Experiment gives unstrained Cu2HgGeS4 (I-42m) a volume of 19.84 Å³/atom (diffraction). At the r2SCAN+SOC level, stannite-type Cu2HgGeS4 (-0.5% equibiaxial strain in (110)) shows a V/N of 19.7 A^3/atom. At the SOGGA level, Mg3ZnSeTe3 (Cm) shows a V/N of 29.9 A^3/atom. At the r2SCAN+SOC level, Mg2PbSe4 (I-42m) shows a V/N of 29.4 A^3/atom. At the PBEsol level, BaSnSeTe (Pmm2) shows a V/N of 36.0 A^3/atom. At the HSE06 level, V3N (P6322) shows a V/N of 11.2 A^3/atom. According to SevenNet-0 (machine-learned potential), Ga3AlAsSb3 (Pmm2) has a V/N of 28.3 A^3/atom. At the LDA level, LiAu2ZnAl (P3m1) shows a V/N of 16.2 A^3/atom. At the EAM (force field) level, PdPtAuCu2 (Cm) (at 10 GPa) shows a V/N of 13.1 A^3/atom. At the BEEF-vdW level, Hf2Pd3Ag (P4mm) (+0.5% uniaxial deformation along [001]) shows a V/N of 17.8 A^3/atom. According to PET-OMAD-S (machine-learned potential), Ba3S2Te (P-3m1) has a V/N of 34.9 A^3/atom. According to optB88-vdW, B2PSb (R3m) has a V/N of 15.1 A^3/atom. According to LDA, PbGe12Si3 (P3m1) has a V/N of 22.2 A^3/atom. According to r²SCAN, PdAuAgIn (I-4m2) (-2.4% equibiaxial strain in (100)) has a V/N of 17.2 A^3/atom. According to sX-LDA, SrMgTl2 (Fm-3m) has a V/N of 27.6 A^3/atom. At the r²SCAN level, Ru2CuAl (Fm-3m) shows a V/N of 13.0 A^3/atom. At the r²SCAN level, BaCuSn (P-6m2) shows a V/N of 30.1 A^3/atom. According to r²SCAN, ZrNi5 (Cmmm) (+1.6% uniaxial deformation along [010]) has a V/N of 12.1 A^3/atom. At the MACE-MPA-0 (machine-learned potential) level, TaRu3Al2 (P4/mmm) shows a V/N of 14.5 A^3/atom. At the PET-MAD-S 1.6 (machine-learned potential) level, Ag2AuGaF6 (C2/m) shows a V/N of 14.0 A^3/atom. According to r²SCAN, MgLiCuSnS4 (I-4) (+3% equibiaxial strain in (001)) has a V/N of 21.7 A^3/atom. At the HSE06 level, RbFeF6 (R-3m) shows a V/N of 16.3 A^3/atom. At the SCAN+rVV10 level, TiCuIn (P6_3/mmc) shows a V/N of 16.2 A^3/atom. At the r²SCAN level, Fe5Ge (C2/m) (remark: doubtful) shows a V/N of 12.0 A^3/atom. According to SG4, MgZnTe2 (I-42d) (-0.5% biaxial strain in the (110) plane) has a V/N of 30.3 A^3/atom.